First-principles data

compound & symmetry & case & measured & theory & remark & result \\
\hline
Rb₂GeClIBr₂ & Immm, no. 71 & - & - & HSE06 hybrid DFT & - & calculated band gap 1.45 eV \\
LaNiP & P6₃/mmc, no. 194 & substitutional palladium on the nickel site, site fraction 1/12 & - & DFT (PBEsol) & - & substitution energy -0.28 eV \\
ordered In₀.₂Ga₀.₈P₀.₄Sb₀.₆ & Cm, no. 8 & substitutional sulfur on the antimony site (next to 2 Ga and 2 In), site fraction 1/9 & - & HISS & - & density of states within about 0.4 eV of the Fermi level 0.139 states/eV per atom \\
ZrMoN₂(101̄0) & P31m, no. 157 & t_film = 10.6 Å & - & r2SCAN meta-GGA & - & surface energy 3.11 J/m² \\
TiTa₂Se₄ & C2/m, no. 12 & - & - & r2SCAN meta-GGA & - & shortest distance between two atoms 2.573 Å \\
MgOsO4 & - & (010) film, about 13 Å thick ({110} on the underlying tetragonal axes), with S for the outermost O & - & HISS & doubtful: the result may have an error that comes from the set-up or the analysis & largest spin moment on one atom 0.971 μB \\
InAl2B2As5 & Cm & - & - & r2SCAN meta-GGA & - & calculated gap between filled and empty levels 0.000 eV \\
Sb₂AsS₂ & C2/m, no. 12 & substitutional beryllium on the arsenic site, site fraction 1/6 & - & r2SCAN+D3(BJ) & - & calculated widest gap near the Fermi level 0.626 eV \\
Ag2HgO4 & I41/a & Cd substituting for Ag, 1 in 8 & - & r2SCAN meta-GGA & - & net spin moment of the cell 1 μB; largest spin moment on one atom 0.203 μB \\
YCuSi₃(110) & P2/m, no. 10 & t_film = 8.4 Å & - & PET-MAD-S 1.6 (machine-learned potential) & - & surface energy 1.10 J/m² \\
ordered InP₀.₅As₀.₅ & P3m1, no. 156 & neutral indium-on-arsenic antisite, 36-atom supercell, referenced to the pure elements & - & MACE-MPA-0 (machine-learned potential) & - & defect formation energy 0.05 eV \\
Fe₃Al₂B₂(110) & Cmmm, no. 65 & t_film = 8.5 Å & - & HISS & - & calculated band gap 0.00 eV \\
SrHOBr & P6₃mc, no. 186 & substitutional chlorine on the oxygen site, site fraction 1/8 & - & r2SCAN meta-GGA & - & lattice constant a 4.256 Å; lattice constant c 10.62 Å; mean distance from the doped site to its nearest neighbour 2.656 Å; change in volume per atom 3.305 % \\
LaIr₂GaGe(100) & P4/nmm, no. 129 & t_film = 12.6 Å & - & r2SCAN+D3(BJ) & - & work function 3.76 eV \\
MgCd₂SeTe₂ & Cm, no. 8 & neutral selenium-site vacancy (next to 2 Cd and 2 Mg), 36-atom supercell, referenced to the pure elements & - & PET-MAD-S 1.6 (machine-learned potential) & - & defect formation energy 3.73 eV \\
alpha-Sn & - & - & volume = 34.19 Å³/atom (diffraction) & MACE-MPA-0 (machine-learned potential) & - & volume 35.8 Å³ per atom \\
Sr2Ag2Ga & C2/c & (100) surface, 15.0 Å film & - & DFT (PBEsol) & doubtful & density of states within about 0.2 eV of the Fermi level 0.604 states/eV per atom \\
Mg2GeO4 & Fd-3m & Si substituting for O, 1 in 32 & - & WC & - & calculated gap between filled and empty levels 0.168 eV \\
layered antiperovskite Na₄OI₂(100) & - & t_film = 11.6 Å & - & HISS & doubtful: it includes the strain energy of another functional's geometry & surface energy 0.28 J/m² \\
Nb₂Co₃Cu & R3̄m, no. 166 & neutral cobalt-on-niobium antisite, 24-atom supercell, referenced to the pure elements & - & SevenNet-l3i5 (machine-learned potential) & - & defect formation energy 0.45 eV \\
MgSn₂O₃ & Pmm2, no. 25 & two-dimensional structure, 1-layer & - & HISS+SOC & - & calculated smallest direct gap 3.727 eV \\
ferroelectric LiTaO3 & R3c & Au substituting for Ta, 1 in 14 & - & r2SCAN meta-GGA & - & substitution energy 12.29 eV \\
CrAu₈Ag₂(001) & P1̄, no. 2 & t_film = 7.6 Å & - & r2SCAN meta-GGA & not the ground state & work function 4.75 eV \\
Nb2Te & P4/nmm & sheet, 1 layer & - & rVV10 & - & work function 3.97 eV \\